Simulation summary

[Tersoff (force field)] wurtzite BeO (space group P63mc), at 5 GPa: volume = 7 Å³ per atom [lab value: BeO (P63mc) at ambient pressure: volume = 6.90 Å³/atom (diffraction)]